{"formula": "SbSeCl", "sg": "C2/m", "case": "+2% biaxial strain in the (100) plane", "xc": "r²SCAN+rVV10", "energy difference ΔE with respect to the unstrained lattice [meV per atom]": 3.170, "average in-plane stress (tensile positive) [GPa]": 0.905}
{"formula": "Pd2PtIn3", "sg": "P-3m1", "xc": "HSE06", "average volume per atom [Å^3/atom]": 18}
{"formula": "Pt2P3N", "sg": "P21", "xc": "r²SCAN", "shortest bond length from Pt to its first coordination sphere [Å]": 2.321, "longest Pt–X distance (X = first-shell neighbor) [Å]": 2.410}
{"formula": "In6AlAs6Sb", "sg": "R3m", "xc": "r²SCAN", "remark": "without LO-TO splitting", "highest optical phonon frequency at Γ [cm^-1]": 322}
{"formula": "ScAg2Zn3", "sg": "P6/mmm", "xc": "r²SCAN", "average volume per atom [Å^3/atom]": 17}
{"formula": "2H-Ge", "case": "+1.6% biaxial strain in the (0001) plane", "xc": "PET-OMat-S (machine-learned potential)", "average volume per atom [Å^3/atom]": 25, "measured": "unstrained Ge (Fd-3m): volume = 22.64 Å³/atom (298 K, diffraction)"}
{"formula": "Ba4Zn", "sg": "I4/m", "xc": "r²SCAN", "DOS near EF (about ±0.2 eV) [states/eV per atom]": 1.140}
{"formula": "cubic Na3Sb", "case": "+1% uniaxial strain along [001], other dimensions held", "xc": "vdW-DF-cx", "energy difference ΔE with respect to the unstrained lattice [meV per atom]": 0.217, "uniaxial normal stress (compression negative) [GPa]": 0.238}
{"formula": "Sn2HfSiO6", "sg": "R3", "case": "-3% biaxial strain in the (0001) plane", "xc": "rVV10", "lowest zone-center optical phonon frequency (negative if imaginary) [cm^-1]": 113.0}
{"formula": "ScGa4AlAs6", "sg": "P3m1", "case": "on the lattice of ScGa4AlP6", "xc": "PBEsol", "remark": "without LO-TO splitting", "highest optical phonon frequency at Γ [cm^-1]": 412}
{"formula": "FeSi-type RuGe", "case": "+1% uniaxial strain along [110], other dimensions held", "xc": "r²SCAN", "remark": "without LO-TO splitting", "highest optical phonon frequency at Γ [cm^-1]": 297}
{"formula": "HfTiMnRh", "sg": "P4mm", "xc": "r²SCAN", "lowest zone-center optical phonon frequency (negative if imaginary) [cm^-1]": 116.0}
{"formula": "Mg2CoSn", "sg": "P63/mmc", "case": "+2% uniaxial strain along [11-20], other dimensions held", "xc": "HSE06", "remark": "without LO-TO splitting", "highest optical phonon frequency at Γ [cm^-1]": 287}
{"formula": "Ru2Ni2GeSi", "sg": "P4mm", "xc": "PBEsol", "DOS near EF (about ±0.2 eV) [states/eV per atom]": 1.140, "spin polarization P close to the Fermi level [%]": -21.69, "c11 [GPa]": 239.0, "c12 [GPa]": 252.6, "c13 [GPa]": 188.4, "c33 [GPa]": 357.6}
{"formula": "Be2SnGeAs4", "sg": "I-4", "case": "+2% biaxial strain in the (001) plane", "xc": "HSE06", "lowest zone-center optical phonon frequency (negative if imaginary) [cm^-1]": 94.71}
{"formula": "Cs2PbBr4", "sg": "C2/m", "xc": "r²SCAN", "average volume per atom [Å^3/atom]": 40}